DFT results

Mg2BaS3(010) surface (space group Immm), film thickness 5.2 Å
functional: hybrid DFT (HSE06)
electron affinity (EA): 2.12 eV

Pb2SeTe(101) surface (space group I41/amd), film thickness 11.2 Å
functional: HISS
theoretical band-gap energy: 1.34 eV
observed: bulk PbSe0.5Te0.5 (alloy, Fm-3m): band gap 0.3 eV (300 K, optical gap)

ZrCu2F8(101) surface (space group I422), film thickness 9.4 Å
functional: HISS
theoretical band-gap energy: 6.18 eV

CrP2 (space group C2/m), (100) surface, 10.6 Å film
functional: DFT-PBEsol
E_vac − E_F: 4.65 eV